DFT results

Q: What does DFT-PBEsol give for Mg2CdGe3O6 [Cm, No. 8]?
A: The me* is 0.50 m₀.

Q: What does r2SCAN0 give for GeSc2Se2Te2 [C2, No. 5] (C2 order)?
A: The calculated VBM–CBM gap is 1.7 eV.

Q: What does DFT-PBE give for K2Na3Ag3Se4 [Cm, No. 8] (+2% biaxial strain in the (001) plane, other dimensions held)?
A: The me* is 0.25 m₀.

Task: estimate the PET-OMat-S (machine-learned potential) result for Ru2Ir2Co [R3m].
Answer: bulk elastic modulus 277 GPa

Task: estimate the rev-vdW-DF2 result for V2Al5 [P4/mbm, No. 127] (+0.5% biaxial strain in the (001) plane).
Answer: density of states within about 0.4 eV of the Fermi energy 0.593 states/eV per atom

Q: What does DFT-PBE give for In2GaAl2P5 [Cm, No. 8]?
A: The lattice parameter a is 13.31 Å, the b is 4.011 Å, the lattice parameter c is 9.852 Å, the ρ_calc is 3.683 g/cm3, the average nearest-neighbor distance ⟨dNN⟩ is 2.421 Å and the lattice parameter β (conventional cell) is 119.4 degrees.

Q: What does DFT-PBE give for NaYF4 [R-3m] (+1% uniaxial strain along [0001]) (remark: doubtful)?
A: The lowest zone-centre optic mode frequency (negative when imaginary) is 91.86 cm⁻¹.

Task: estimate the DFT-HSE06 result for LaYO3 (lanthanum yttrium oxide) [P3m1, No. 156] (on the lattice of LaScO3).
Answer: calculated minimum vertical band gap 6.082 eV

Q: What does PET-OMAD-S (machine-learned potential) give for In2Al2SbAs3 [R3m]?
A: The ΔHf is -0.2 eV per atom.

Task: estimate the r2SCAN+D3(BJ) result for InB5N3P3 [Amm2, No. 38].
Answer: ΔHf 0.1 eV per atom

Q: What does DFT-PBEsol give for ZrN2 [Fm-3m, No. 225] (at 6 GPa)?
A: The calculated VBM–CBM gap is 0.0 eV.

Task: estimate the DFT (LDA) result for LaCuOSe (lanthanum copper oxyselenide) [P4/nmm, No. 129] (-1.5% biaxial strain in the (110) plane).
Answer: me* 0.52 m₀

Task: estimate the MS2 result for a two-dimensional (2D) nanosheet of WNCl.
Answer: density of states within about 0.2 eV of the Fermi energy 0.479 states/eV per atom

Q: What does GW (G0W0@PBE) give for LiSrGaP2 [I-4m2, No. 119]?
A: The calculated minimum vertical band gap is 1.397 eV.

Q: What does MACE-MPA-0 (machine-learned potential) give for GeSiAs2O [Cc, No. 9]?
A: The volume is 22 A^3/atom.

Q: What does WC give for ordered Sc0.75In0.25N [R-3m, No. 166]?
A: The calculated minimum vertical band gap is 1.603 eV.

Measurements on Si0.5Ge0.5 (alloy, amorphous) find an optical gap of 1.45 eV (film, hydrogenated a-Si,Ge:H, about 50 at.% Ge, glow discharge, Tauc plot).
Task: estimate the GW (G0W0@PBE) result for zinc-blende SiGe [F-43m].
Answer: calculated VBM–CBM gap 1.1 eV

Task: estimate the PBE+D3(BJ) result for AlBNSb [P-6m2, No. 187].
Answer: volume 16 A^3/atom

In experiments on NaSn2 (C2/m), the volume is 28.91 Å³/atom (150 K, diffraction).
Q: What does PBE+D3(BJ) give for NaSn2 [I4/mmm]?
A: The volume is 27 A^3/atom.

Task: estimate the MACE-MPA-0 (machine-learned potential) result for HfNbTi2Si4 [Pmmm] (+1.5% biaxial strain in the (100) plane).
Answer: volume 16 A^3/atom

Q: What does DFT-PBE give for Co4HfZrSi4 [C2/m, No. 12] (-0.75% biaxial strain in the (100) plane)?
A: The density of states within about 0.2 eV of the Fermi energy is 0.514 states/eV per atom, the energy difference ΔE with respect to the unstrained lattice is 1.614 meV atom⁻¹ and the mean biaxial stress (tension positive) is -2.654 GPa.

In experiments on Ga2O3 (hexagonal), the density is 6440 kg/m³.
Task: estimate the DFT-PBEsol result for Rh2O3(II)-type gallium oxide.
Answer: lattice parameter a 7.366 Å, b 5.018 Å, lattice parameter c 5.124 Å, ρ_calc 6.573 g/cm3, average nearest-neighbor distance ⟨dNN⟩ 1.943 Å and shortest Ga–neighbor distance in the first coordination shell 1.937 Å

Task: estimate the PET-OMat-S (machine-learned potential) result for ordered HgS0.6Se0.4 [I-4m2, No. 119].
Answer: elastic stiffness coefficient c44 23.86 GPa, Poisson's ratio (Hill) 0.342, isotropic aggregate VP 3.011 km/s, speed of sound (shear waves, polycrystal) 1.474 km/s and θD^el 161.5 K

When unstrained Cu (Fm-3m) is measured, the volume is 11.58 Å³/atom (diffraction).
Q: What does PET-OMAD-S (machine-learned potential) give for Cu (copper) (-3% biaxial strain in the (110) plane)?
A: The volume is 11 A^3/atom.

Q: What does rigid-ion Morse (force field) give for Ba2ZrTiO6 [P4mm] (-3% biaxial strain in the (110) plane) (remark: doubtful)?
A: The energy difference ΔE with respect to the unstrained lattice is 25.92 meV atom⁻¹ and the mean biaxial stress (tension positive) is -10.71 GPa.

Q: What does DFT-PBEsol give for Ga4Al4As7Sb [Pm]?
A: The orientationally averaged effective hole mass (harmonic average) is 0.132 m₀.

Experiment gives MnTe (P63/mmc) a density of 6 g/cm³ (hexagonal, 298 K) and a = 4.144, c = 6.703 Å (B8).
Q: What does DFT-PBE give for α-MnTe [P63/mmc] (remark: not the ground state)?
A: The ρ_calc is 6.636 g/cm3, the average nearest-neighbor distance ⟨dNN⟩ is 2.852 Å, the lattice parameter a is 4.222 Å and the ⟨dNN⟩ (Mn site, 8-fold coordination) is 2.878 Å.

Measurements on MgO (phase not stated) find a bulk modulus of 166 GPa (293 K, cubic, from single-crystal elastic constants).
Q: What does PET-MAD-S 1.6 (machine-learned potential) give for wurtzite MgO [P63mc]?
A: The bulk elastic modulus is 115 GPa.

Q: What does DFT-r2SCAN give for ordered PbS0.5Se0.5 [P4/nmm, No. 129] (-0.75% biaxial strain in the (001) plane)?
A: The volume is 28 A^3/atom.

Q: What does PET-OMat-S (machine-learned potential) give for Fe8Co5Pd3 [Cmm2]?
A: The ΔHf is 0.0 eV per atom.

Task: estimate the PET-MAD-S 1.6 (machine-learned potential) result for Tl4SnS4 [P-43m] (remark: without LO-TO splitting).
Answer: highest optical phonon frequency at Γ 328 cm⁻¹

Task: estimate the DFT-PBE result for Zn6SSe4Te [P3m1, No. 156].
Answer: lowest zone-centre optic mode frequency (negative when imaginary) 30.22 cm⁻¹